* Ge2S3H2 (space group R-3): GW (G0W0 from r²SCAN) calculated band gap 4.57 eV
* PbRuLaSi (space group P21/m, #11): DFT (PBEsol) calculated band gap 0.00 eV
* ordered MoSe1.5Te0.5 (space group P-1, #2), ordering with P-1 symmetry, 41% of pairs unlike: HSE06+D3(BJ) calculated band gap 0.00 eV; vs experimental value: MoSe1.5Te0.5 (alloy, P63/mmc): optical gap 1.42 eV (1 layer, photoluminescence peak)
* B2SbAs (space group Cm), +3% uniaxial strain along [100], other dimensions held: GW (G0W0 from r²SCAN) calculated band gap 1.20 eV
* Cu2AgAlNi12 (space group P-1, #2), -1.5% (010) biaxial strain: PBEsol+DMFT calculated band gap 0.00 eV
* NiAs-type MgTe (space group P63/mmc), +1.5% biaxial strain in the (0001) plane: DFT (r2SCAN) calculated band gap 1.25 eV; vs experimental value: unstrained MgTe (phase not stated): band gap 3.49 eV
* HCl (space group Pnma), at 1.5 GPa: HSE06+D3 calculated band gap 7.42 eV
* ZrAuIn (space group P-42m): hybrid DFT (HSE06) calculated band gap 0.00 eV
* MgGdAsO (space group P4/nmm, #129): LC-ωPBE calculated band gap 5.98 eV
* Hg2SO4 (space group P2/c), -1.2% biaxial strain in the (001) plane: rev-vdW-DF2 calculated band gap 1.90 eV
* TiPtS4 (space group P2/m), at 1.5 GPa: r²SCAN+D3(BJ) calculated band gap 0.54 eV
* CuCoRhW (space group F-43m, #216), fixed NbRhCoCu cell: PBEsol+DMFT calculated band gap 0.00 eV
* Cu2Mg2Ba3Sb4 (space group P-3m1, #164): hybrid DFT (HSE06) (remark: doubtful: the k-points may have missed a band edge, or a crossing of bands) calculated band gap 0.77 eV
* ordered GaP0.5Sb0.5 (space group P3m1, #156), ordering with P3m1 symmetry, 50% of pairs unlike: HISS+SOC (remark: doubtful: so small a gap may close between the k-points) calculated band gap 0.04 eV
* Sc2HfNiCu2Al3 (space group Amm2), +1.2% biaxial strain in the (001) plane: MS-PBEl calculated band gap 0.00 eV
* C16H10ZnN4O2 (space group P-1, #2), P = 4 GPa: N12 calculated band gap 2.29 eV
* ZrNb2SeTe5 (space group P3m1, #156), +2.4% (0001) biaxial strain: HSE06+D3(BJ) calculated band gap 0.00 eV
* PtCdLa2O6 (space group R-3, #148), uniaxial strain ∥ [1-100]: -2.4%: hybrid DFT (HSE06) calculated band gap 3.34 eV
* Bi2Hf6P (space group P-62m, #189), fixed Ti6Bi2P cell: DFT (PBEsol) calculated band gap 0.00 eV
* NbNaO2 (space group P-6m2, #187): hybrid DFT (HSE06) calculated band gap 2.16 eV
* Zn2Mg4Ba3Sb6 (space group P31m, #157), uniaxial strain ∥ [11-20]: -2.4%: DFT (PBEsol) calculated band gap 0.41 eV
* C34H26 (space group P-1, #2): DD-RSH-CAM calculated band gap 3.20 eV
* ordered Si0.5Ge0.4Sn0.1 (space group Imm2, #44), P = 6 GPa: evGW0@r²SCAN calculated band gap 0.48 eV
* Al3CoRh2 (space group Cmmm, #65): DFT (PBEsol) calculated band gap 0.00 eV
* KCN5O2 (space group P21/c, #14): HSE12 calculated band gap 4.67 eV
* SrCuTe2 (space group Cmcm): hybrid DFT (HSE06) calculated band gap 0.00 eV
* In2CdO4 (space group R3m, #160): WC calculated band gap 0.31 eV
* Sn3GeSi8 (space group Cm, #8): MS2 calculated band gap 0.00 eV
* C4H10Cl2N6O4Zn (space group P21/c, #14), P = 8 GPa: DD-RSH-CAM calculated band gap 8.10 eV
* D019 Mn3Ga (space group P63/mmc): HSE12s calculated band gap 0.00 eV; vs experimental value: Mn3Ga (tetragonal DO22, I4/mmm): band gap 0 eV (a metal, no gap)
* ordered Ta0.75Nb0.25Ru (space group I4/mmm, #139), +1.6% strain along the [110] axis, no transverse cell relaxation: vdW-DF3-opt2 calculated band gap 0.00 eV
* K3In2Br5 (space group I4/mmm): evGW@r²SCAN calculated band gap 3.60 eV